r²SCAN predicts that AgAl (Cmcm, orthorhombic) has a volume of 17 Å3/atom. As measured, AgAl (R-3m) has a volume of 17.18 Å³/atom (diffraction). MACE-MPA-0 (machine-learned potential) gives YLuBiO2 (I4mm, tetragonal) a volume of 20 Å3/atom. vdW-DF3-opt1 gives Sn2PbSi5 (P-42m, tetragonal) (-2.25% axial strain in the [001] direction) a volume of 26 Å3/atom. HSE gives IrSnS (P21/c) a volume of 19 Å3/atom. non-SCC DFTB (tight binding) gives SiO2 (C2) a volume of 14 Å3/atom. Measurements on SiO2 (P3121) find a volume of 12.58 Å³/atom (diffraction). mBEEF predicts that Cs2AgBiCl6 double perovskite (Fm-3m, cubic) has a volume of 33 Å3/atom. When it is measured, the volume is 31.43 Å³/atom (293 K, diffraction). PET-OMat-S (machine-learned potential) gives BaInAl3 (F222, orthorhombic) a volume of 25 Å3/atom. BEEF-vdW gives Cs2KMoBr3F3 (Fmm2, orthorhombic) a volume of 31 Å3/atom. r²SCAN predicts that Zr4Rh4AsP3 (P-43m, cubic) has a volume of 18 Å3/atom. DFT-LDA predicts that Fe6AlGe (P4/mmm) has a volume of 11 Å3/atom. r²SCAN gives TiWCoCu (Pmmm, orthorhombic) a volume of 13 Å3/atom. r²SCAN gives OsAlCl6 (R-3m) (remark: not the ground state) a volume of 33 Å3/atom. GGA-PBEsol gives SrSnS2 (Pm, monoclinic) a volume of 26 Å3/atom. r²SCAN predicts that InBN2 (P-4m2) (+1.5% uniaxial strain along [001]) has a volume of 10 Å3/atom. GGA-PBEsol predicts that Sc4P3Se (Pm-3m, cubic) has a volume of 18 Å3/atom. PET-OMAD-S (machine-learned potential) gives cubic CdTe (at a pressure of 2 GPa) a volume of 33 Å3/atom. When CdTe (F-43m) at ambient pressure is measured, the volume is 34.01 Å³/atom (diffraction).